Computed values

| crystal | symmetry | case | method | result | experiment |
|---|---|---|---|---|---|
| chalcopyrite CuInSe2 | - | - | N12 | E_f -0.4 eV/atom | formation enthalpy -200 kJ/mol |
| CdZnSe2 | P63mc | - | HISS | calculated E_g^dir 2.107 eV | CdZnSe2 (alloy, F-43m): band gap 2.1 eV (experimental value quoted from Adachi's 2009 compilation) |
| MgCd2ZnSe4 | P-42m | - | LDA | hole effective mass (harmonic mean over directions) 0.206 m0 | - |
| SrSnO3 | Imma | sheared by +0.75% between the [010] and [100] axes | PBEsol | static ε_r 20 | unstrained SrSnO3 (Pnma): static permittivity 12 (ceramic) |